Ruddlesden-Popper Ba4Zr3S10 in I4/mmm, tetragonal by evGW@r²SCAN => computed minimum direct band gap 1.919 eV
Lu4AuCu2Ga in R-3m by GGA-PBEsol => elastic tensor component C33 155.0 GPa, elastic tensor component C44 36.12 GPa, νH 0.313, longitudinal wave velocity of the polycrystalline aggregate 3.519 km s⁻¹, transverse acoustic velocity vT in polycrystalline form 1.836 km s⁻¹, Debye temperature (elastic) 226.2 K
NaSnBr3 in P21 by rev-vdW-DF2 => cell length a 4.289 Å, b lattice parameter 7.328 Å, unit cell dimension c 10.42 Å, ρ 3.953 g/cm³, mean nearest-neighbor separation 2.879 Å
NiAs-type NbS in P63/mmc, +1.5% uniaxial strain along [1-100] by HLE17 => average DOS within approximately ±0.2 eV of the Fermi level 0.740 states/eV per atom, ⟨vF⟩ 4.878 10⁵ m/s
Mo1 Nb2 Ta1 W12 in Fmmm, orthorhombic, pressurized to 4 GPa by r²SCAN => average volume per atom 16.0 Å^3/atom
C4 O1 S5 in Pc, monoclinic, pressurized to 2 GPa by rVV10 => average volume per atom 16.2 Å^3/atom; vs measured: C4 O1 S5 (Pc) at ambient pressure: volume = 18.66 Å³/atom (294 K, diffraction)
Ga5 In1 P1 Sb5 in P3m1, trigonal by r²SCAN => elastic tensor component C44 29.36 GPa, νH 0.250, estimated Vickers hardness (empirical correlation) 4.857 GPa, longitudinal wave velocity of the polycrystalline aggregate 4.241 km s⁻¹, transverse acoustic velocity vT in polycrystalline form 2.447 km s⁻¹, Debye temperature (elastic) 265.1 K
C4 Si3 Zr1 in Amm2, orthorhombic, in the unit cell of TiSi3C4 by sX-LDA => computed bandgap energy 1.15 eV
ordered In0.8Ga0.2Sb in I-4, tetragonal by r²SCAN+SOC => average volume per atom 33.9 Å^3/atom
In3 Sc1 Ti2 in Cmmm, orthorhombic by PET-MAD-S 1.6 (machine-learned potential) => compression modulus 78 GPa
ordered Ca5N2Se0.5S1.5 in P1, triclinic by HSE => enthalpy of formation -1.37 eV per atom
Co4 Mo1 Rh1 Ru1 Ta1 in Amm2, orthorhombic, uniaxial [100] strain of +3% by r²SCAN => average volume per atom 12.6 Å^3/atom
AgZnSeH in R-3m by GGA-PBEsol => computed bandgap energy 0.83 eV
Bi1 S3 Sc1 in R3c, rhombohedral, (0001) in-plane biaxial strain of +2% by HSE => computed bandgap energy 2.57 eV
C8H8Br4 in P2_1/c, monoclinic by MS1 => computed minimum direct band gap 3.914 eV
Ni2 Ru1 W1 in I4/mmm, tetragonal by HSE (remark: doubtful: it includes the strain energy of another functional's geometry) => enthalpy of formation 0.09 eV per atom
F5 Sc1 Sn1 in Immm, orthorhombic by PET-MAD-S 1.6 (machine-learned potential) => enthalpy of formation -3.41 eV per atom
NaPbSb in P63mc by r²SCAN => ρ 6.000 g/cm³, mean nearest-neighbor separation 3.075 Å, cell length a 4.581 Å, unit cell dimension c 10.72 Å, ⟨d⟩ from the Pb site to its 3 NNs 3.028 Å
PtNb2Se6 in C2/m, at 1 GPa by DFT-LDA => average DOS within approximately ±0.2 eV of the Fermi level 0.204 states/eV per atom
Sc2Pd9Ga in P4/mmm by GGA-PBEsol => elastic tensor component C33 221.1 GPa, elastic tensor component C44 94.05 GPa, νH 0.339, longitudinal wave velocity of the polycrystalline aggregate 5.008 km s⁻¹, transverse acoustic velocity vT in polycrystalline form 2.471 km s⁻¹, Debye temperature (elastic) 334.9 K
Al1 C2 V4 Zn1 in P-6m2, hexagonal by r²SCAN => average DOS within approximately ±0.2 eV of the Fermi level 0.596 states/eV per atom
Al6 Ir1 Mo4 Rh1 in P-3m1, trigonal by PET-OMAD-S (machine-learned potential) => average volume per atom 14.3 Å^3/atom
CoAgCu2Al6 in P3m1 by DFT-LDA => average volume per atom 14.4 Å^3/atom
Br4 Fr3 K1 in Cmmm, orthorhombic, uniaxial [010] strain of +3% by rSCAN => me* 0.36 m_0
CeBiTe in P4/nmm, -3% biaxial strain in the (100) plane by MACE-MPA-0 (machine-learned potential) => average volume per atom 30.5 Å^3/atom
NbTe4 in P4/mcc, +1.5% uniaxial strain along [001] by r²SCAN => cell length a 6.581 Å, unit cell dimension c 7.043 Å, ρ 6.569 g/cm³, mean nearest-neighbor separation 2.907 Å, min. Te–1NN distance 2.907 Å, distance from Te to its farthest first-shell neighbor 2.968 Å; vs measured: unstrained NbTe4 (P4/mcc): a = 6.499, c = 6.837 Å (subcell of superstructure)
Pd3Ni4 in Imm2, spins ferromagnetic by GGA-PBEsol => cell length a 2.637 Å, b lattice parameter 3.522 Å, unit cell dimension c 18.59 Å, ρ 10.65 g/cm³, mean nearest-neighbor separation 2.494 Å
Ag2 Co1 Cu2 in I4/mmm, tetragonal, (001) biaxial strain, ε∥ = +2%, ε⊥ = 0 by DFT-LDA => computed bandgap energy 0.00 eV
Ni2 Sn2 Sr1 in I4/mmm, tetragonal by r²SCAN => computed bandgap energy 0.00 eV
CaCuO2 in P21/m, at 2 GPa by r²SCAN+D3(BJ) => average volume per atom 11.9 Å^3/atom
K2Cu2STe in Amm2 by r²SCAN => me* 0.36 m_0
Ag1 La1 Sr1 Zn1 in Cm, monoclinic by HSE (remark: doubtful: it includes the strain energy of another functional's geometry) => energy relative to the ordered Amm2 structure 1.414 meV per atom